Q: What does r²SCAN give for CdZn3S4 (#25)?
A: The calculated band gap is 2.25 eV.
Experiment gives Cd0.25Zn0.75S (alloy, P63mc) a band gap of 3.2 eV (film, optical absorption).

Q: What does PBEsol give for Te (Pm-3m) (at 3 GPa)?
A: The density of states within about 0.2 eV of the Fermi level is 0.526 states/eV per atom, the mean Fermi velocity is 16.46 10⁵ m/s, the Drude plasma energy (mean over directions) is 11.27 eV and the resistivity times mean free path, ρλ (mean over directions) is 6.398 10⁻¹⁶ Ω m².

Q: What does r2SCAN+D3(BJ) give for Li5CuO4 (#12)?
A: The energy of formation is -1.77 eV/atom.

Task: estimate the HSE06 result for Cd5ZnSSe5 (#146) ((0001)-plane biaxial strain: +1%).
Answer: lowest optical phonon at the zone centre (negative if imaginary) 40.45 cm⁻¹

Task: estimate the PBEsol result for SnGe8Pb3 (#25).
Answer: volume 28.0 Å³/atom

Q: What does DSH give for InHCl (Immm) (on the lattice of InHBr)?
A: The calculated band gap is 3.44 eV.

Q: What does DD-RSH-CAM give for MgCaO2 (#166) (lattice fixed to that of MgCdO2)?
A: The calculated smallest direct gap is 8.062 eV.

Q: What does r²SCAN give for MgPb3S2Se2 (#25)?
A: The volume is 26.1 Å³/atom.

Q: What does r²SCAN give for As3AlN4 (R3m)?
A: The calculated band gap is 0.34 eV.

Task: estimate the B1WC result for CdHgZn2Se4 (#8) (-1% strain applied along the [100] axis).
Answer: calculated smallest direct gap 1.179 eV

Q: What does HSE06 give for Ag2ZnIn (#119)?
A: The calculated band gap is 0.00 eV.

Q: What does PBEsol+SOC give for Na2SnAs2 (#164)?
A: The volume is 24.1 Å³/atom.

Task: estimate the r²SCAN result for Ba2SbNbO6 (#12) (remark: doubtful).
Answer: hole mass (harmonic mean over directions) 0.309 m_e

Q: What does r²SCAN give for ZnSnSSe (#166) (remark: without LO-TO splitting)?
A: The top optical phonon is 253 cm-1.

Q: What does PBEsol give for CaZrBi2 (#166)?
A: The lowest optical phonon at the zone centre (negative if imaginary) is 86.60 cm⁻¹.

Task: estimate the r2SCAN+rVV10 result for L12 CrPd3 (#221).
Answer: volume 14.6 Å³/atom

Q: What does SevenNet-l3i5 (machine-learned potential) give for Mg2RuGa3 (#166)?
A: The shear modulus (Hill average) is 29.26 GPa, the Young's modulus (Hill average) is 79.94 GPa, the elastic constant C11 is 121.0 GPa, the elastic constant C12 is 74.12 GPa, the elastic constant C13 is 85.46 GPa and the elastic constant C33 is 188.6 GPa.

Q: What does r²SCAN give for YSF (#187) (remark: without LO-TO splitting)?
A: The top optical phonon is 389 cm-1.

Task: estimate the r²SCAN result for Ba2GeO4 (#40) (lattice fixed to that of Sr2GeO4).
Answer: calculated smallest direct gap 4.679 eV

Q: What does vdW-DF3-opt1 give for BaSrMg4As4 (#12)?
A: The hole mass (harmonic mean over directions) is 0.276 m_e.

Task: estimate the r²SCAN result for ScIn2GaN4 (C2/m).
Answer: static permittivity 65.6

Q: What does SevenNet-0 (machine-learned potential) give for RuPtO4 (#65) (ε_biax = +2.4% in the (001) plane, all other strains zero) (remark: without LO-TO splitting)?
A: The top optical phonon is 577 cm-1.

Q: What does evGW0@r2SCAN give for chalcopyrite ZnSnAs2 (-0.8% strain applied along the [001] axis)?
A: The calculated smallest direct gap is 0.641 eV.
Experimentally, unstrained ZnSnAs2 (I-42d) has a band gap of 0.75 eV.

Task: estimate the r²SCAN result for MgInAlSeS3 (#1).
Answer: density 3.247 g/cm³, mean distance to the nearest neighbour 2.335 Å, lattice constant a 5.749 Å, lattice constant b 5.798 Å, lattice constant c 6.574 Å and mean distance from Se to its 3 nearest neighbours 2.518 Å

Q: What does CHGNet 0.3.0 (machine-learned potential) give for D1a WNi4 (-2% strain applied along the [100] axis) (remark: without LO-TO splitting)?
A: The top optical phonon is 224 cm-1.

Task: estimate the AM05 result for zinc-blende MgTe (+1% strain applied along the [110] axis).
Answer: volume 34.6 Å³/atom
Experimentally, unstrained MgTe (P63mc) has a volume of 32.42 Å³/atom (diffraction).

Q: What does r2SCAN+D3(BJ)-ATM+SOC give for TaPd (#123)?
A: The volume is 15.9 Å³/atom.

Q: What does WC give for Cu2YGaS4 (#82)?
A: The volume is 20.6 Å³/atom.

Task: estimate the r²SCAN result for Sn2HfSiO8 (Cmmm).
Answer: density 7.172 g/cm³, mean distance to the nearest neighbour 1.914 Å, lattice constant a 6.521 Å, lattice constant b 6.581 Å, lattice constant c 6.172 Å and mean distance from the Hf site to its 6 nearest neighbours 2.078 Å

Task: estimate the PBEsol result for Cd3Sn3Se2Te4 (#12) (lattice fixed to that of Pb3Sn3Se2Te4).
Answer: density of states within about 0.4 eV of the Fermi level 0.185 states/eV per atom

Q: What does LDA give for 2H-VTe2 (P63/mmc)?
A: The volume is 23.7 Å³/atom.
Experimentally, VTe2 (C2/m) has a volume of 24.47 Å³/atom (diffraction).

Q: What does HSE06+D3(BJ) give for rhombohedral As2Te3 (ε_biax = +1.6% in the (0001) plane, all other strains zero)?
A: The calculated smallest direct gap is 0.273 eV, the energy relative to the unstrained cell is 5.659 meV/atom and the mean in-plane stress, positive in tension is 2.101 GPa.
Experimentally, unstrained As2Te3 (C2/m) has a band gap of 1.0 eV (298 K).